Computed values

Task: estimate the bond-order (force field) result for GaAs.
Answer: volume 22.7 Å³/atom
When it is measured, the volume is 22.59 Å³/atom (diffraction).